Calculated properties

Ir2GaAl (P4/mmm); revTPSS; atomic volume 14 Å³ per atom
Ga4P2AsSb (P3m1); r2SCAN; atomic volume 23 Å³ per atom
MgAu2Sn (Pm, #6); PBEsol; atomic volume 20 Å³ per atom
Nb5V (C2/m, #12); r2SCAN; atomic volume 17 Å³ per atom
LaIrPt (Imma); LDA; atomic volume 18 Å³ per atom
VRh7 (Fm-3m, #225); PBEsol; atomic volume 13 Å³ per atom
AlP (aluminum monophosphide) (Cmc2_1, #36); GFN1-xTB (tight binding); atomic volume 22 Å³ per atom
BaCaZn (I4mm, #107); r2SCAN; atomic volume 36 Å³ per atom
SrNiAgGa (R3m, #160); MACE-MPA-0 (machine-learned potential); atomic volume 23 Å³ per atom
InGa3As4 (I-42m), at 6 GPa; PBEsol; atomic volume 22 Å³ per atom
BiTeS2 (C2); HSE06+D3(BJ); atomic volume 28 Å³ per atom
SrCa2Cd (P4mm, #99); PBEsol; atomic volume 36 Å³ per atom
La2CuPS5 (Ima2, #46); PBEsol; atomic volume 20 Å³ per atom
ZnSnTeO6 (P312, #149); r2SCAN; atomic volume 12 Å³ per atom
HfTh2O3I6 (Cm, #8); HSE06+D3(BJ); atomic volume 26 Å³ per atom
NiCu3Ga2 (P-3m1, #164); r2SCAN; atomic volume 13 Å³ per atom
Sr3CaBr8 (I4/mmm, #139), uniaxial [001] strain of +3%; PET-MAD-S 1.6 (machine-learned potential); atomic volume 33 Å³ per atom
AlS (P63/mmc), at 6 GPa; PET-OMAD-S+D3(BJ) (machine-learned potential); atomic volume 18 Å³ per atom
Pb4CdSe2Te3 (R3m, #160); PET-OMat-S (machine-learned potential); atomic volume 32 Å³ per atom
Heusler ScCu2In (Fm-3m), +2% biaxial strain in the (001) plane; CHGNet 0.3.0 (machine-learned potential); atomic volume 16 Å³ per atom; vs lab value: unstrained ScCu2In (Fm-3m): volume 16.09 Å³/atom (diffraction)
InGa4Sb5 (Imm2); PBEsol; atomic volume 30 Å³ per atom
InGa5P3As3 (P3m1); PBEsol; atomic volume 22 Å³ per atom
TaWMo2N4 (P-3m1, #164), at 3 GPa; r2SCAN+SOC; atomic volume 10 Å³ per atom
Y2SbO2 (I4/mmm, #139); MS1; atomic volume 20 Å³ per atom
Zn6S3Se2Te (P3m1); HSEsol+SOC; atomic volume 22 Å³ per atom
L12 trinickel silicide; HSE06; atomic volume 10 Å³ per atom
PdAuIn4 (P4/mmm); HSE06; atomic volume 23 Å³ per atom
TbOs2Si2 (I4/mmm, #139); HSE06; atomic volume 17 Å³ per atom; vs lab value: volume 16.44 Å³/atom (diffraction)
Li2MgGeSe3S (P1, #1); r2SCAN+SOC; atomic volume 23 Å³ per atom
CoNiCuAl3 (Amm2, #38); r2SCAN+rVV10; atomic volume 12 Å³ per atom
Ga4PAsSb2 (Pmm2, #25), uniaxial [010] strain of +1.5%; r2SCAN; atomic volume 25 Å³ per atom
YBr3 (yttrium tribromide) (R-3, #148); r2SCAN+D3(BJ); atomic volume 35 Å³ per atom